Q: What does PBE give for MgTeO4 (Cmmm, No. 65) (compare: structure)?
A: The PBE band gap is 0.73 eV.

Q: What does r2SCAN+rVV10 give for NbO2I (C2/c, No. 15) (non-spin-polarized)?
A: The average volume per atom is 19 Å³/atom.

Task: estimate the HSE06 result for HfZr2N4 (R-3m).
Answer: computed E_g (direct) 2.39 eV and computed E_g^SOC 2.02 eV

Q: What does r2SCAN+rVV10 give for defect chalcopyrite In2HgTe4 (I-4, No. 82)?
A: The lowest optical phonon frequency at Γ is 37 cm^-1 and the phonon ω_max is 184 cm^-1.

Q: What does HSE06 give for CaPbO3 (Cmcm)?
A: The computed band gap is 2.3 eV.

Q: What does r2SCAN give for NiPS4 (P42/mcm, No. 132)?
A: The E_form is -0.3 eV per atom.

Task: estimate the r2SCAN result for PbLi3 (Fm-3m, No. 225).
Answer: ω_max(Γ) without LO-TO splitting 341 cm^-1, min. optical phonon freq. 197 cm^-1 and root-mean-square vibrational frequency 249 cm^-1

Task: estimate the r2SCAN result for CsKO (F-43m).
Answer: computed E_g (direct) 2.76 eV

Task: estimate the r2SCAN result for CuAg4I4Br (P21, No. 4).
Answer: r2SCAN high-frequency relative permittivity 4.80

Q: What does r2SCAN give for NaTiTaS4 (P2/m)?
A: The maximum on-site magnetic moment is 0.47 Bohr magnetons, the μ_0M_s is 0.00 T, the absolute DOS spin polarization at E_F is 0.0 % and the energy of the lowest non-ferromagnetic order relative to the ferromagnetic state is -4 meV per magnetic atom.

Q: What does r2SCAN give for CuTaGeSi (P4/nmm, No. 129)?
A: The E_form is -0.3 eV per atom.

Task: estimate the r2SCAN+rVV10 result for Hf2N2S (P-3m1, No. 164) (remark: without LO-TO splitting).
Answer: top zone-centre optical mode 627 cm^-1

Experimentally, Ga2S3 (monoclinic, Cc) has a band gap of 3.05 eV (single crystal, 300 K, thermoreflectance).
Task: estimate the HSE06 result for Ga2S3 (R3m, No. 160).
Answer: computed E_g (direct) 2.95 eV

Task: estimate the r2SCAN result for Ba2Mn2SbAsF2 (P4mm) (remark: or more).
Answer: largest principal effective mass of holes 50 mₑ

Experimentally, YOF (R-3m) has a band gap of 7.2 eV (powder).
Q: What does HSE06 give for cubic YOF (F-43m, No. 216)?
A: The computed band gap is 7.5 eV.

When BeS (F-43m) is measured, the cohesive energy is 200 kcal/mol, or 4.34 eV per atom (four-coordinate structure). When BeS (ZnS type, F-43m) is measured, the density is 2.36 g/cm³.
Q: What does r2SCAN+rVV10 give for BeS (P63mc)?
A: The calculated density is 2.38 g/cm³, the decomposition energy (negative if stable) is -1234 meV atom⁻¹ and the E_coh is 4.72 eV per atom.